Simulation summary

According to HSE06@PBE, HfO₆Pb₂Sn (space group I4/m) (under an applied pressure of 8 GPa) has a theoretical min. direct gap of 3.470 eV.
According to r²SCAN+D3(BJ), arsenic triiodide (AsI₃) (space group R3̄) (+1% strain applied along the [11̄00] axis) has an average strain perpendicular to the loading direction of -0.109 %.
At the DFT (r2SCAN) level, Ba₃O₉Ti₂Zr (space group Cmmm) shows a theoretical energy gap of 2.41 eV.
At the DFT (r2SCAN) level, rutile SnO2 (space group P42/mnm) shows a Hill-averaged shear modulus GH of 100.5 GPa, a modulus of elasticity (Hill average) of 260.1 GPa, a stiffness matrix element C11 of 262.5 GPa, a stiffness matrix element C12 of 176.0 GPa and a stiffness matrix element C13 of 152.3 GPa. Experiment gives it a shear modulus of 98 GPa (polycrystal, ultrasonic), a Young's modulus of 236 GPa (298 K), a C11 of 261.7 GPa (cassiterite (rutile structure), 298 K), a C12 of 177 GPa (single crystal, ultrasonic pulse superposition) and a C13 of 155.5 GPa (cassiterite (rutile structure), 298 K).
According to DFT (r2SCAN), Al₇MoPt₃W (space group P312) ((112̄0) biaxial strain, ε = -1.5%) has an electronic DOS in a window of about ±0.4 eV centered on the Fermi energy of 0.389 states/eV per atom, an E_strain of 6.332 meV/atom and a mean in-plane stress σ∥ (positive = tensile) of -4.520 GPa.
At the DFT-PBEsol level, tetragonal dimolybdenum boride shows an electronic DOS in a window of about ±0.2 eV centered on the Fermi energy of 0.677 states/eV per atom.
At the WC level, pyrochlore Cd₂O₇Ru₂ shows an electronic DOS in a window of about ±0.4 eV centered on the Fermi energy of 0.664 states/eV per atom.
At the DFT (r2SCAN) level, wurtzite CdS (space group P63mc) shows an atomic volume of 25.4 Å^3/atom. In experiments on it, the volume is 25.12 Å³/atom (diffraction).
At the DFT-PBE level, barium calcium tungstate (Ba₂CaWO₆) (space group I4/m) ((110) biaxial strain, ε∥ = +2.4%, ε⊥ = 0) (remark: doubtful) shows a directionally averaged hole effective mass (harmonic mean) of 2.501 m_0.
At the DFT (LDA) level, Mo4GaSe8 (space group F-43m) shows an electronic DOS in a window of about ±0.4 eV centered on the Fermi energy of 0.393 states/eV per atom and a largest local magnetic moment (spin contribution) of 0.001 Bohr magnetons.
At the DFT (LDA) level, MnPbS₂ (space group C2/m) (remark: doubtful: it includes the strain energy of another functional's geometry) shows a ΔEf of -0.52 eV per atom.
According to DFT-PBEsol, TaNb3C4 (space group Pmm2) has a longest Nb–neighbour distance in the first coordination sphere of 2.320 Å.
According to DFT (LDA), Ta5WC2N4 (space group Cm) has an electronic DOS in a window of about ±0.4 eV centered on the Fermi energy of 0.149 states/eV per atom.
At the vdW-DF-C09 level, MoO₈V₃ (space group Cm) (under an applied pressure of 9 GPa) shows an electronic DOS in a window of about ±0.4 eV centered on the Fermi energy of 0.406 states/eV per atom.
At the PBE+D3(BJ) level, Mo4Se3S5 (space group Cm) (-3.6% biaxial strain in the (100) plane) shows an atomic volume of 17.2 Å^3/atom.
According to DFT (r2SCAN), Fe₂Ni (space group Fm3̄m) has a total magnetic moment per atom of 2.29 Bohr magnetons per atom.
At the WC level, MnO₆Se₂ (space group P2₁/c) (+1.5% strain applied along the [001] axis) shows a largest local magnetic moment (spin contribution) of 2.615 Bohr magnetons.
According to HSE06@PBE, AsGa₂In₂P₃ (space group Pmm2) (uniaxially strained by +2% along [100], zero transverse strain) has a theoretical energy gap of 1.27 eV.
At the DFT-PBEsol level, double perovskite Ba₂CaO₆Te (under an applied pressure of 3 GPa) shows an atomic volume of 14.4 Å^3/atom.
At the PBE+D3(BJ) level, NbSe₄W (space group C2/m) ((100) biaxial strain, ε = +2%) shows a longest Se–neighbour distance in the first coordination sphere of 2.614 Å and a perpendicular strain ε⊥ along the (100) normal of -0.655 %.
According to DFT-PBE, IrSi₂Ta (space group Pmn2₁) ((001) biaxial strain, ε = +1.5%) has a longest Si–neighbour distance in the first coordination sphere of 2.767 Å and a perpendicular strain ε⊥ along the (001) normal of -1.352 %.
According to DFT (LDA), AsGaIn₂Sb₂ (space group Imm2) has an atomic volume of 30.0 Å^3/atom.
At the DFT (r2SCAN) level, orthorhombic La-123 (remark: doubtful) shows an electronic DOS in a window of about ±0.4 eV centered on the Fermi energy of 0.290 states/eV per atom.
At the PET-OMat-S (machine-learned potential) level, Ni₂PdSi₄Zr (space group Pm) ((001) biaxial strain, ε = +3%) shows an atomic volume of 14.6 Å^3/atom.